At the HSE06 level, IrMoV2 [Fm-3m] shows a calculated band gap of 0.00 eV.
According to HSE06, SnMgCa [F-43m] has a calculated band gap of 0.99 eV.
According to HSE06, NiF3 (nickel(III) fluoride) [R-3c] (in the unit cell of PdF3) (remark: doubtful: it relaxed to a cell whose proportions differ from the given one's by over 8%) has a calculated band gap of 0.00 eV.
According to DD-r²SCANH+SOC, GaAlRbCsS4 [C2] has a calculated band gap of 5.51 eV.
According to HSE06, InAl3Sb4 [I-42m] (+2% biaxial strain in the (100) plane) has a calculated band gap of 1.37 eV.
At the TASK level, Zn3MgSe2Te2 [P3m1] (at 4 gigapascals) shows a calculated band gap of 2.37 eV.
According to WC, Sr4Te2BrCl3 [Cm] has a calculated band gap of 2.91 eV.
According to HSE06, CoDySi3 [I4mm] (in the unit cell of DyIrSi3) has a calculated band gap of 0.00 eV.
According to r²SCAN0, TiZnAgCuS4 [I-4] has a calculated band gap of 2.60 eV.
At the PBEsol0 level, chalcopyrite zinc silicon diphosphide shows a calculated band gap of 2.56 eV. As measured, ZnSiP2 (I-42d) has a band gap of 2.07 eV (experimental pseudodirect gap quoted from Landolt-Börnstein).
According to MS-PBEl, K2TlAsF6 [R3] has a calculated band gap of 4.22 eV.
At the revTPSS level, Mg2SeTe [I-42d] (at 6 gigapascals) shows a calculated band gap of 2.81 eV.
According to HISS+SOC, PbZrMgO5 [P-1] has a calculated band gap of 3.90 eV.
According to DD-r²SCANH, GeBiTe3 [R-3] (in the unit cell of SiBiTe3) has a calculated band gap of 0.97 eV.
At the M06-HF level, NbTe2Br2 [P-1] ((001) in-plane biaxial strain of +4.5%, no out-of-plane cell relaxation) shows a calculated band gap of 5.96 eV.
At the HSE06 level, Ni2Ti [Fd-3m] (+0.8% [001] uniaxial strain) shows a calculated band gap of 0.00 eV.
According to DD-r²SCANH, Al2InTe3 [C2/m] has a calculated band gap of 2.19 eV.
According to HSE06, Zn4S3Se [Pmm2] has a calculated band gap of 2.88 eV.
At the revM06 level, HgF (dimercury difluoride) [I4/mmm] (at 2 gigapascals) shows a calculated band gap of 3.43 eV.
At the HSE06 level, Sr2AsBr [R-3m] shows a calculated band gap of 2.07 eV.
At the r²SCAN+D3(BJ)-ATM level, Au2KRbS2 [Amm2] shows a calculated band gap of 2.35 eV.
According to MS2, Cu2AuZr [Pmm2] (in the unit cell of ZrAuAg2) has a calculated band gap of 0.00 eV.
At the HSE06 level, Ta3N5 (tritantalum pentanitride) [Cmcm] shows a calculated band gap of 2.23 eV.
According to HISS, Ti3O [R-3c] (in the unit cell of Zr3O) has a calculated band gap of 0.00 eV.
At the HSEsol level, SnTiS3Se [Pm] (at 8 gigapascals) shows a calculated band gap of 0.00 eV.
According to AM05, SrClI [P4/nmm] (on the lattice of SrBrI) has a calculated band gap of 3.84 eV.
According to DD-RSH-CAM, YSI [R-3m] has a calculated band gap of 3.93 eV.
According to r²SCAN, AlInSb2 [R3m] (+1.5% (0001) biaxial strain) has a calculated band gap of 0.75 eV.
According to r²SCAN, SnAg2Sb [R3m] has a calculated band gap of 0.00 eV.
At the GFN1-xTB (tight binding) level, B4P3N [Imm2] (+2% (010) biaxial strain) shows a calculated band gap of 0.70 eV.
At the PBEsol+D3(BJ) level, Zn2Mg2S3Se [Pm] (-0.8% [010] uniaxial strain) shows a calculated band gap of 2.29 eV.
According to PBEsol, PbNa2K2O4 [C2/m] has a calculated band gap of 1.06 eV.